Simulation summary

Q: What does r²SCAN+U+rVV10 give for NaFe<sub>2</sub>(SO<sub>3</sub>)<sub>2</sub>(OH)·H<sub>2</sub>O (P-1, triclinic)?
A: The gap slope with pressure is -64.5 meV/GPa, the calculated gap slope with log volume is 2.80 eV, the calculated least direct gap slope with log volume is 0.79 eV, the log moment slope with log volume is 0.02 and the hydrostatic bulk modulus is 43.4 GPa.

Task: estimate the r2SCAN result for CaMn3P2 (C2/m).
Answer: resistivity times mean free path along worst axis 836 ×10⁻¹⁶ Ω m²

Task: estimate the r2SCAN result for CALGO (I4mm, tetragonal).
Answer: electron mass (in the ab plane) 0.81 m_e and electron mass (along c) 1.2 m_e

Task: estimate the r2SCAN result for TaMoPd4 (Pmmm).
Answer: calculated band gap with spin-orbit coupling 0.00 eV

Task: estimate the r²SCAN+rVV10 result for Bi<sub>2</sub>IrSe<sub>4</sub>Cl (C2/m, monoclinic).
Answer: electron mass within layers 0.31 m_e, electron density of states mass 0.31 m_e, effective density of conduction states at 300 K 4.3e+18 per cm³, distance to the next conduction band 0.94 eV, hole mass 0.83 m_e and hole mass within layers 0.59 m_e

Q: What does r²SCAN with spin–orbit coupling give for MgGa2Te4 (I422)?
A: The r2SCAN gap with the coupling is 0.00 eV.

Task: estimate the r2SCAN result for Mg<sub>4</sub>RhIrSi<sub>2</sub> (P-6m2, hexagonal).
Answer: electrons per atom (filled shells, Rh 4d) 8.7, band centre from the Fermi level (filled shells, Rh 4d) -2.91 eV, electrons per atom (filled shells, Ir 5d) 8.4, band centre from the Fermi level (filled shells, Ir 5d) -3.14 eV, electrons per atom (filled shells, Si 3p) 3.4 and band centre from the Fermi level (filled shells, Si 3p) -3.52 eV

Task: estimate the r2SCAN result for iridium monosilicide (P2<sub>1</sub>/c, monoclinic).
Answer: formation energy -0.68 eV/atom
Measurements on IrSi (Pnma) find a formation enthalpy of -0.667 eV per atom.

Q: What does r2SCAN give for SrCaNi<sub>4</sub>Si<sub>2</sub> (P-6m2, hexagonal)?
A: The mean Bader basin volume (Sr) is 19.9 Å³, the mean Bader basin volume (Ca) is 14.3 Å³, the mean Bader basin volume (Ni) is 16.9 Å³ and the mean Bader basin volume (Si) is 19.1 Å³.

Task: estimate the r2SCAN result for Ag2Ga2Bi (P4/mbm).
Answer: mean Bader basin volume (Ag) 19.7 Å³, mean Bader basin volume (Ga) 18.0 Å³ and mean Bader basin volume (Bi) 27.4 Å³

Q: What does r2SCAN give for TiIrZnGa (F-43m, cubic)?
A: The electrons per atom (filled shells, Ti 3d) is 3.1, the band centre from the valence band top (filled shells, Ti 3d) is -2.15 eV, the electrons per atom (filled shells, Ir 5d) is 8.1, the band centre from the valence band top (filled shells, Ir 5d) is -3.22 eV, the electrons per atom (filled shells, Zn 3d) is 9.9 and the band centre from the valence band top (filled shells, Zn 3d) is -8.00 eV.

Task: estimate the r²SCAN+U+rVV10 result for Fe(NH3)3F3 (P21/c).
Answer: field gradient Vzz (Fe) -0.36 ×10²¹ V/m² and field gradient's asymmetry (Fe) 0.79

Task: estimate the r²SCAN+rVV10 result for C<sub>10</sub>H<sub>4</sub>N<sub>2</sub>S<sub>6</sub> (P-1, triclinic).
Answer: volume 13.8 Å³/atom
Measurements on it find a volume of 14.64 Å³/atom (295 K, diffraction).

Q: What does r²SCAN+U+rVV10 give for C3H3MnNaO6 (P213)?
A: The Curie Weiss temperature is -1.7 K.

Task: estimate the r2SCAN result for Mg2HfPd3 (Cmmm).
Answer: absorption of a small sphere in water (400 to 700 nm) 26 μm²/μm³ and absorption of a small sphere in water (700 to 1350 nm) 4.6 μm²/μm³

Task: estimate the r²SCAN+U+rVV10 result for Ni2Ge(BO3)2 (R-3).
Answer: nearest neighbours (B–O) 1.39 Å, nearest neighbours (Ni–O) 2.04 Å and nearest neighbours (Ge–O) 2.32 Å